According to PBEsol, GaO [Immm] (+1.5% biaxial strain in the (001) plane) has a computed smallest direct gap of 1.605 eV.
At the r2SCANh level, Zn2SnO4 [No. 74] shows a computed smallest direct gap of 1.513 eV.
At the mTASK level, ordered GeS0.5Te0.5 [No. 8] shows a computed smallest direct gap of 0.849 eV.
According to GW (G₀W₀@PBEsol), SrPdH4 [No. 71] (+3% shear strain between [001] and [100]) has a computed smallest direct gap of 3.084 eV.
At the RS-DDH level, zircon-type HfSiO4 (+3% shear strain between [110] and [001]) shows a computed smallest direct gap of 8.400 eV.
According to LC-ωPBE, delafossite AgAlO2 [No. 166] has a computed smallest direct gap of 9.108 eV.
According to HSE06, ordered In0.8Al0.2P0.8Sb0.2 [No. 44] (-0.75% uniaxial strain along [010]) has a computed smallest direct gap of 0.961 eV, an energy relative to the unstrained structure of 0.438 meV/atom and a uniaxial stress (tension positive) of -0.714 GPa.
According to HSE06, Ba3BeN2O [P4/mmm] has a computed smallest direct gap of 1.495 eV.
At the DD-r2SCANH level, Mg2V2O7 [P-1] shows a computed smallest direct gap of 5.518 eV.
According to HSE06, In2SbAs [I-42d] has a computed smallest direct gap of 0.245 eV. As measured, InAs0.50Sb0.50 (alloy, zinc blende, F-43m) has a band gap of 0.11 eV (film, 5 K, magneto-infrared transmission).
According to HSE06, TlBiS2 [No. 160] (on the lattice of TlBiSe2) has a computed smallest direct gap of 1.583 eV. Experiment gives unstrained TlBiS2 (R-3m) a band gap of 0.4 eV.
At the DD-r2SCANH level, scheelite-type CaMoO4 [No. 88] (+2% uniaxial strain along [001]) shows a computed smallest direct gap of 6.135 eV. In the lab, unstrained CaMoO4 (tetragonal scheelite, I41/a) shows a band gap of 3.79 eV (powder, UV-vis diffuse reflectance).
At the HSE06 level, ordered Cd0.5Zn0.5Se0.5Te0.5 [No. 156] (-4.5% biaxial strain in the (0001) plane) shows a computed smallest direct gap of 0.808 eV, an energy relative to the unstrained structure of 34.23 meV/atom and a mean in-plane normal stress in the tension-positive convention of -4.432 GPa.
At the HISS level, ordered Sc0.8Ga0.2N [No. 71] shows a computed smallest direct gap of 2.480 eV.
At the PBEsol level, LiAgGa2Te4 [I-4] (+2.4% uniaxial strain along [110]) shows a computed smallest direct gap of 0.993 eV.
According to TM, Tl2SCl4IBr [I4mm] has a computed smallest direct gap of 1.480 eV.